* Al2GeS [I-42d]: HSE06+D3 enthalpy of formation -0.45 eV/atom
* ordered Mg0.2Zn0.8Te [I-4, No. 82]: DFT-HSE06 enthalpy of formation -0.70 eV/atom
* Na2AgGdBr6 [P21/c, No. 14]: r2SCAN+rVV10 enthalpy of formation -1.64 eV/atom
* LuPtIn [P-62m, No. 189]: DFT-r2SCAN enthalpy of formation -1.09 eV/atom
* VZnAl2 [P4/mmm, No. 123], spin-paired calculation: DFT-r2SCAN enthalpy of formation -0.21 eV/atom
* G-phase Cr6Ni16Si7: DFT-r2SCAN enthalpy of formation -0.42 eV/atom
* Ba8Ca7La8Bi8ZnO48 [C2/m, No. 12]: r2SCANh enthalpy of formation -2.56 eV/atom
* Pt2Au3 [R-3m]: DFT-r2SCAN enthalpy of formation 0.02 eV/atom
* LiPd4Au4 [I4/mmm, No. 139]: DFT-r2SCAN enthalpy of formation -0.23 eV/atom
* Gd2ZrO5 [Cmcm]: DFT-HSE06 enthalpy of formation -3.57 eV/atom
* MgPd5Te [P4/mmm]: DFT-r2SCAN enthalpy of formation -0.47 eV/atom
* orthorhombic calcium manganite: DFT-HSE06 enthalpy of formation -2.29 eV/atom; vs experimental value: formation enthalpy -1238 kJ/mol (powder)
* Ca3Ga2N4 [I41/acd, No. 142]: DFT-r2SCAN enthalpy of formation -0.91 eV/atom
* BiNi2ScO6 [R3]: DFT-r2SCAN enthalpy of formation -1.76 eV/atom
* La24MnTi7O48 [Cm]: DFT-HSE06 enthalpy of formation -3.39 eV/atom
* Mg3Ru2O7 [Cmc21, No. 36]: DFT-r2SCAN enthalpy of formation -2.00 eV/atom
* ordered Mg0.125Cd0.875BeSi2As4 [I-4, No. 82]: r2SCANh enthalpy of formation -0.24 eV/atom
* FeSb3O7 [P21, No. 4]: r2SCAN+rVV10 enthalpy of formation -1.47 eV/atom
* Hf2NbGe2 [P4/mbm, No. 127]: r2SCAN+rVV10 enthalpy of formation -0.78 eV/atom
* Bi5Se5S2 [C2/m, No. 12]: DFT-r2SCAN enthalpy of formation -0.35 eV/atom
* V5Si2B [I4/mcm, No. 140]: DFT-r2SCAN enthalpy of formation -0.63 eV/atom
* Ti7Ta8RuC16 [P-1, No. 2]: DFT-r2SCAN enthalpy of formation -0.78 eV/atom
* ZrTi2Te [I-4, No. 82]: DFT-r2SCAN enthalpy of formation -0.44 eV/atom
* V2O5 [Pmmn]: DFT-HSE06 enthalpy of formation -2.35 eV/atom; vs experimental value: formation enthalpy -373 kcal/mol (298 K)